1. B1 N1 [F-43m, cubic]: WC calculated energy gap 4.35 eV; vs experimental value: band gap 6.4 eV (zincblende, 300 K, indirect)
2. Al1 As2 B1 [P-4m2, tetragonal]: GW (G0W0@PBE) calculated energy gap 1.24 eV
3. ordered CsI0.25Cl0.75 [Im-3m, cubic]: LAK calculated energy gap 5.05 eV
4. HgF2 [Fm-3m]: HSE06@PBE calculated energy gap 2.97 eV
5. ZnAl2O4 spinel [Fd-3m]: DFT-PBE calculated energy gap 4.08 eV
6. Al1 In2 N3 [P3m1, trigonal]: HSE06+D3(BJ) calculated energy gap 1.38 eV
7. LuTl3 [Pm-3m], on the lattice of LuIn3: DFT-PBEsol calculated energy gap 0.00 eV
8. Mo2 Nb1 W1 [Fm-3m, cubic]: WC calculated energy gap 0.00 eV
9. nickeline (NiAs), (11-20) biaxial strain, ε = -1%: DFT-PBEsol calculated energy gap 0.00 eV; vs experimental value: unstrained NiAs (niccolite, P63/mmc): band gap 0 eV (metallic, no gap)
10. fluorite CdF2: GW (G0W0@PBE) calculated energy gap 5.47 eV; vs experimental value: band gap 8.0 eV (approximate value)
11. NaMgAs [P4/nmm]: DFT-HSE06 calculated energy gap 1.78 eV
12. Na1 P2 Ta1 [R-3m, rhombohedral]: BLYP calculated energy gap 0.00 eV
13. N1 Ti1 W1 [P4/nmm, tetragonal]: PW91 calculated energy gap 0.00 eV
14. Cd1 Te1: DFT-HSE06 calculated energy gap 1.60 eV; vs experimental value: band gap 1.56 eV (0 K)
15. B6 P1 [R-3m, rhombohedral]: HSE06@PBE calculated energy gap 3.25 eV; vs experimental value: band gap 3.3 eV (300 K, indirect)
16. wurtzite ZnS [P6_3mc, hexagonal], (0001) biaxial strain, ε∥ = +2.25%, ε⊥ = 0: HSE06@PBE calculated energy gap 3.28 eV; vs experimental value: unstrained ZnS (2H, P63mc): band gap 3.91 eV (2 K, gap at Gamma)
17. Si, at 6 GPa: PBE0@PBE calculated energy gap 1.64 eV; vs experimental value: Si (cubic, Fd-3m) at ambient pressure: band gap 1.12 eV (298 K)
18. Ag1 Sn2 [Fm-3m, cubic]: WC calculated energy gap 0.00 eV
19. Cu1 La1 Si1 [P6_3/mmc, hexagonal]: DFT-PBEsol calculated energy gap 0.00 eV
20. TiAl2 [Cmcm]: PW91 calculated energy gap 0.00 eV
21. Al1 In2 P1 Sb2 [I-4m2, tetragonal]: HSE06@PBE calculated energy gap 0.84 eV
22. ordered Cs0.5K0.5Br [P4/mmm, tetragonal]: LAK calculated energy gap 4.58 eV
23. O1 Zn1 [F-43m, cubic], (111) biaxial strain, ε = +3%: GW (G0W0@PBE) calculated energy gap 1.59 eV; vs experimental value: unstrained O1 Zn1 (zinc blende, F-43m): band gap 3.27 eV
24. 3C-SiC [F-43m], +1% biaxial strain in the (110) plane: GW (G0W0@PBEsol) calculated energy gap 2.14 eV; vs experimental value: unstrained SiC (β (cubic, diamond-type), F-43m): band gap 2.2 eV
25. rutile GeO2 [P4_2/mnm, tetragonal], (001) biaxial strain, ε = +0.5%: DFT-PBE calculated energy gap 1.59 eV; vs experimental value: unstrained GeO2 (rutile, P42/mnm): band gap 4.68 eV
26. MgZnO2 [I41/amd]: DFT-PBEsol calculated energy gap 1.85 eV; vs experimental value: Mg0.5Zn0.5O (alloy): band gap 4.5 eV (film)
27. L12 TiRh3: DFT-r2SCAN calculated energy gap 0.00 eV; vs experimental value: band gap 0 eV (a metal, no gap)
28. Mg1 O1, (001) biaxial strain, ε = -0.5%: DFT-HSE06 calculated energy gap 6.49 eV; vs experimental value: unstrained Mg1 O1 (Fm-3m): band gap 7.8 eV (direct)
29. zinc-blende AlAs [F-43m], -1% uniaxial strain along [111]: TASK calculated energy gap 2.36 eV; vs experimental value: unstrained AlAs (F-43m): band gap 2.15 eV (300 K)
30. pyrite-type RhSe2 [Pa-3, cubic], lattice fixed to that of OsSe2: HSE03 calculated energy gap 0.00 eV; vs experimental value: unstrained RhSe2 (phase not stated): optical gap 0.6 eV (298 K)
31. ordered Mg0.5Zn0.5S0.5Se0.5 [P3m1, trigonal]: GW (G0W0@PBE) calculated energy gap 3.10 eV
32. hexagonal Y2O3 [P-3m1, trigonal]: DFT-HSE06 calculated energy gap 5.81 eV; vs experimental value: Y2O3 (bixbyite, Ia-3): band gap 5.5 eV